Computed values

When the point defect Cu_Ge in a sheet of germanium selenide (1 in 16) is calculated with DFT (PBEsol), the vacuum work function is 4.70 eV.

When rutile vanadium dioxide(1 0 0) surface in P4_2/mnm, No. 136 (6.9 Å film) is calculated with DFT (PBE), the vacuum work function is 5.78 eV. Experiment gives VO2 (P21/c) a work function of 4.81 eV.

We ran r2SCAN meta-GGA on the (1 1 0) face of Li-Sc-Pt compound LiSc2Pt in Fm-3m, No. 225 (4.6 Å film) and found that its vacuum work function is 3.45 eV.

When marcasite-type ruthenium diarsenide(1 0 0) surface (11.0 Å film) is calculated with DFT (PBE), the vacuum work function is 4.78 eV.

We ran AM05 on the (0 0 1) face of Pt-Cu-Al compound PtCuAl2 in P2_1, No. 4 (14.5 Å film) and found that its vacuum work function is 4.37 eV.

We ran DFT (PBE) on a 2D sheet of HfTiSe4 (hafnium titanium selenide) in C2/m, No. 12 (2 layers) and found that its vacuum work function is 5.32 eV.

When the (111) surface of Au in Fm-3m (4.7 Å film) is calculated with PW91, the vacuum work function is 5.53 eV. As measured, it has a work function of 5.31 eV ((111) face).

When bcc indium(1 1 0) surface (10.5 Å film) is calculated with DFT-LDA, the vacuum work function is 3.83 eV. When In (tetragonal, In type, I4/mmm) is measured, the work function is 4.08 eV.

When MoPt2-type VPt2(0 1 0) surface in Immm, No. 71 (9.5 Å film) is calculated with DFT (PBE), the vacuum work function is 4.76 eV.

When the (1 0 0) face of Hf-Ti compound HfTi2 in C2/m, No. 12 (15.9 Å film) is calculated with DFT (PBE), the vacuum work function is 3.43 eV.

When the (10-10) surface of NiAs-type NiBi in P63/mmc (10.7 Å film) is calculated with DFT-LDA, the vacuum work function is 4.27 eV.

When the (001) surface of MoAlB MAB phase in Cmcm (7.7 Å film) is calculated with MS2, the vacuum work function is 4.42 eV.

When a 2D sheet of As1 Br1 Ta1 is calculated with DFT (PBE) (remark: doubtful), the vacuum work function is 3.91 eV.

When the (100) surface of Mn2SiGe in P21 (13.7 Å film) is calculated with DFT-LDA, the vacuum work function is 4.58 eV.

When a (110) slab of Zr-Pt-Cu compound Zr2PtCu (about 9 Å thick) is calculated with DFT (PBEsol), the vacuum work function is 3.79 eV.

When the (1 0 0) face of Ni-Sn compound Ni3Sn in Pmmn, No. 59 (6.3 Å film) is calculated with DFT (PBE), the vacuum work function is 4.84 eV.

When a neutral Sb-on-Te antisite (next to 3 Ge and 3 Sb) in a sheet of GeSb2Te4 (28-atom cell) is calculated with DFT (PBE) (remark: doubtful), the vacuum work function is 5.08 eV.

We ran DFT (PBEsol) on a (110) slab of zirconium carbide (about 8 Å thick, with Hf for the outermost Zr) and found that its vacuum work function is 3.77 eV.

We ran DFT (PBE) on the (1 0 0) face of HfTiC (hafnium titanium carbide) in Cmmm, No. 65 (7.1 Å film) and found that its vacuum work function is 3.40 eV.

We ran DFT (PBE) on the (0 0 1) face of Ni-Ga-Sn compound Ni3Ga2Sn2 in C2/m, No. 12 (4.9 Å film) and found that its vacuum work function is 4.30 eV.

We ran PBE+D3 on the (11-20) face of TlAuP2 (thallium gold phosphide) in R3m, No. 160 (4.0 Å film) and found that its vacuum work function is 5.01 eV.

When the (0001) surface of hcp Cd in P63/mmc (15.9 Å film) is calculated with DFT-LDA (remark: doubtful: the k-mesh, or the interpolation on it, may be too coarse), the vacuum work function is 4.14 eV. In the lab, Cd (hcp, P63/mmc) shows a work function of 4.01 eV (photoelectric).

When the (10-10) surface of NiAs-type SnCu in P63/mmc (14.3 Å film) is calculated with r2SCAN meta-GGA, the vacuum work function is 4.44 eV.

When a 2D sheet of Mo1 Se1 Te1 in R3m, No. 160 (4 layers) is calculated with r2SCAN meta-GGA (remark: doubtful), the vacuum work function is 5.62 eV.